Calculated properties

Na4CuPdF8 (space group #2)
functional: r2SCAN
volume per atom: 12.5 Å^3/atom

Mo2Co (space group Fm-3m), at 1.5 GPa
functional: LDA
electronic density of states near the Fermi level (within about 0.2 eV): 1.220 states/eV per atom

CdGe2ZnO4 (space group #99), at p = 3 GPa
functional: rev-vdW-DF2
electronic density of states near the Fermi level (within about 0.4 eV): 0.089 states/eV per atom

Sr2Ca2V3O10 (space group #139)
functional: PBE+U
calculated band gap on the k-point mesh, which may exceed the true gap (0 if below 0.1 eV): 0.37 eV

La2NP (space group R-3m), -3% biaxial strain in the (0001) plane
functional: PBE
strain perpendicular to the (0001) plane: 2.354 %

LiAg3H4F8 (space group #166), at p = 1.5 GPa
functional: PBEsol
effective mass of electrons: 0.59 m0

AuInSe2 (space group #156)
functional: r2SCAN
remark: doubtful: it includes the strain energy of another functional's geometry
E_f: -0.33 eV atom⁻¹

hexagonal zinc sulphide, +1% uniaxial strain parallel to [0001]
functional: PBE
remark: without LO-TO splitting
top zone-centre optical mode: 316 cm-1
experimental value: unstrained ZnS (F-43m): highest zone-centre phonon 277.5 cm⁻¹ (16 K, Raman scattering)

cubic perovskite BTO, (001) in-plane biaxial strain of -4.5%
functional: MACE-MPA-0 (machine-learned potential)
remark: without LO-TO splitting
top zone-centre optical mode: 516 cm-1
experimental value: unstrained BaTiO3 (tetragonal perovskite, P4mm): highest zone-centre phonon 520 cm⁻¹ (powder, 300 K, Raman spectroscopy)

ordered AlP0.5Sb0.5 (space group #160)
functional: revTPSS
volume per atom: 24.8 Å^3/atom

Ga4NAs3 (space group #65), at p = 8 GPa
functional: PBE
electronic density of states near the Fermi level (within about 0.2 eV): 0.357 states/eV per atom

GaAl2BN4 (space group #8)
functional: HSE06@PBE
calculated lowest direct band-gap energy E_dir: 4.768 eV

elpasolite CLYC, -1% uniaxial strain parallel to [110]
functional: optB88-vdW
volume per atom: 28.4 Å^3/atom
experimental value: unstrained Cs2LiYCl6 (Fm-3m): volume 28.82 Å³/atom (diffraction)

YScAlN3 (space group #38), at p = 8 GPa
functional: r2SCAN
d_max from Al to its first coordination shell: 2.256 Å
volume strain ε_V: -4.556 %

Mn2FeNi (space group P4/mmm), -2.25% uniaxial strain along [110]
functional: PBE
volume per atom: 11.7 Å^3/atom

cuprite (copper(I) oxide)
functional: MACE-MPA-0 (machine-learned potential)
remark: without LO-TO splitting
top zone-centre optical mode: 596 cm-1
experimental value: highest zone-centre phonon 605 cm⁻¹ (cuprite, single crystal, infrared reflectance with Kramers-Kronig transformation)